Calculated properties

Within GFN1-xTB (tight binding), ordered Ge<sub>0.375</sub>Sn<sub>0.375</sub>Si<sub>0.25</sub> (Cm) (+1% biaxial strain in the (001) plane) is found to have an E<sub>strain</sub> of 1.346 meV per atom and a ⟨σ<sub>∥</sub>⟩ (tension positive) of 0.807 GPa.

Within DFT (r2SCAN), Ni<sub>3</sub>Ru<sub>5</sub> (Im-3m) is found to have a mass density of 11.16 g/cc, a nearest-neighbor distance averaged over all atoms of 2.544 Å, a cell parameter a of 5.875 Å and a ⟨d<sub>NN</sub>⟩ (Ni site, 8-fold coordination) of 2.544 Å.

Within PET-OMAD-S (machine-learned potential), VCs<sub>3</sub>Te<sub>4</sub> (I-43m) is found to have an elastic modulus C<sub>11</sub> of 25.61 GPa, an elastic modulus C<sub>12</sub> of 2.90 GPa and an elastic modulus C<sub>44</sub> of -4.76 GPa.

Within DFT-PBEsol, NiCoFe<sub>5</sub>Mn (Immm) (+3% biaxial strain in the (001) plane) is found to have a density of states N(E) averaged over approximately E<sub>F</sub> ± 0.2 eV of 1.171 states/eV per atom, a spin polarisation of the electronic states near the Fermi level of -9.83 %, a largest single-site spin moment (m<sub>max</sub>) of 2.445 Bohr magnetons and a ⟨σ<sub>∥</sub>⟩ (tension positive) of 6.855 GPa.

AlMnRuZr (F-43m) was studied in DFT (LDA), where its E<sub>f</sub> equals -0.4 eV/atom.

Within PET-MAD-S 1.6 (machine-learned potential), ZnCd<sub>3</sub>S<sub>3</sub>Se (P4/mmm) is found to have a B<sub>0</sub> of 81 GPa.

Within vdW-DF, ordered Zn<sub>0.75</sub>Hg<sub>0.25</sub>Se (Cm) (remark: doubtful: it includes the strain energy of another functional's geometry) is found to have an E<sub>f</sub> of -0.6 eV/atom.

Within HSEsol, TaRuPb<sub>2</sub>O<sub>6</sub> (P4/mmm) is found to have a theoretical electronic band gap of 0.0 eV.

Pb2CoTeO6 (R-3) (+3.6% uniaxial strain along [0001]) was studied in hybrid DFT (HSE06), where its V/N equals 13 Å³/atom. In the lab, unstrained Pb2CoTeO6 (Fm-3m) shows a volume of 12.82 Å³/atom (diffraction).

AlB2-type Ga<sub>2</sub>Ba was studied in MACE-MPA-0 (machine-learned potential), where its Voigt–Reuss–Hill shear modulus equals 22.42 GPa, its Young's modulus (Voigt–Reuss–Hill average) equals 54.34 GPa, its elastic modulus C<sub>11</sub> equals 67.40 GPa, its elastic modulus C<sub>12</sub> equals 14.84 GPa, its elastic modulus C<sub>13</sub> equals 14.77 GPa and its elastic modulus C<sub>33</sub> equals 59.87 GPa.

GaI2 (Cm) was studied in DSH, where its theoretical electronic band gap equals 3.7 eV.

Sc4AuNi2Zn (R-3m) was studied in SevenNet-0 (machine-learned potential), where its elastic modulus C<sub>44</sub> equals 14.22 GPa, its Poisson's ratio from the Hill-averaged bulk and shear moduli equals 0.421, its longitudinal wave speed c<sub>L</sub> in a polycrystal equals 4.190 km/s, its polycrystalline transverse sound velocity equals 1.546 km/s and its θ<sub>D</sub> from elastic constants equals 201.1 K.